{"formula": "Bi1 Pt2 Sb1 Sc2", "sg": "No. 115", "xc": "BEEF-vdW", "average volume per atom [Å^3/atom]": 22.8}
{"formula": "HfTi3", "sg": "P4/mmm", "xc": "OFR2", "average volume per atom [Å^3/atom]": 18.2}
{"formula": "Ag1 Au1 W10", "sg": "No. 12", "xc": "PBEsol", "average volume per atom [Å^3/atom]": 15.9}
{"formula": "Ni1 Si2 Y2 Zn1", "sg": "No. 25", "case": "P = 7.5 GPa", "xc": "PBEsol", "remark": "doubtful: it relaxed to a cell whose proportions differ from the given one's by over 8%", "average volume per atom [Å^3/atom]": 16.8}
{"formula": "Mg3ZnSe2Te2", "sg": "R3m", "xc": "B1WC", "average volume per atom [Å^3/atom]": 28.0}
{"formula": "Ag1 Ga2 Li1 Se4", "sg": "No. 121", "xc": "PET-OMAD-S+D3(BJ) (machine-learned potential)", "average volume per atom [Å^3/atom]": 22.5}
{"formula": "Au2 Hg1 Se2 Si1 Te2", "sg": "No. 42", "xc": "PBEsol", "average volume per atom [Å^3/atom]": 27.6}
{"formula": "Sc2O3", "sg": "R-3c", "xc": "HSE06", "average volume per atom [Å^3/atom]": 11.6, "measured": "Sc2O3 (Ia-3): volume 11.80 Å³/atom (diffraction)"}
{"formula": "MgAg3", "sg": "I4/mmm", "xc": "r²SCAN", "average volume per atom [Å^3/atom]": 17.4, "measured": "MgAg3 (Pm-3m): volume 17.34 Å³/atom (diffraction)"}
{"formula": "laitakarite (Bi4Se3)", "sg": "R-3m", "case": "-4.5% uniaxial strain along [1-100]", "xc": "rVV10", "average volume per atom [Å^3/atom]": 31.5, "measured": "unstrained Bi4Se3 (R-3m): volume 30.08 Å³/atom (diffraction)"}
{"formula": "zinc germanium diphosphide", "sg": "No. 115", "case": "+3% (001) biaxial strain", "xc": "LDA", "average volume per atom [Å^3/atom]": 19.9, "measured": "unstrained ZnGeP2 (I-42d): volume 20.05 Å³/atom (diffraction)"}
{"formula": "VAl3", "sg": "Pm-3m", "case": "at 12 GPa", "xc": "r²SCAN", "average volume per atom [Å^3/atom]": 13.4}
{"formula": "InCl", "sg": "Cmcm", "xc": "rev-vdW-DF2", "average volume per atom [Å^3/atom]": 29.1, "measured": "InCl (P213): volume 29.56 Å³/atom (diffraction)"}
{"formula": "Ta2 V4 W3", "sg": "No. 164", "xc": "PBEsol", "average volume per atom [Å^3/atom]": 14.8}
{"formula": "Hf1 Mg6 O8", "sg": "No. 225", "xc": "MACE-MPA-0 (machine-learned potential)", "average volume per atom [Å^3/atom]": 10.8}
{"formula": "ordered Mg0.5Zn0.25Cd0.25Se", "sg": "No. 8", "case": "+2% (010) biaxial strain", "xc": "PBEsol", "average volume per atom [Å^3/atom]": 26.2}